Simulation summary

revPBE+D3 predicts that hexagonal close-packed Re has an isotropic shear modulus of 194 GPa, an E (polycrystalline average) of 500 GPa, a polycrystalline Poisson's ratio ν of 0.287, a single-crystal elastic constant C11 of 663 GPa, a single-crystal elastic constant C12 of 289 GPa and a single-crystal elastic constant C13 of 223 GPa. As measured, it has a shear modulus of 179 GPa (polycrystal, 293 K), a Young's modulus of 470 GPa (soft), a Poisson's ratio of 0.26 (hcp), a C11 of 644.5 GPa (hexagonal, single crystal, 293 K, ultrasonic), a C12 of 270 GPa (single crystal, 298 K, adiabatic) and a C13 of 206 GPa (single crystal, 300 K). G0W0 from HSE06 gives KAsSe2 (space group Cc) (cell and ions relaxed in r2SCAN+rVV10) a computed minimum direct band gap of 3.13 eV.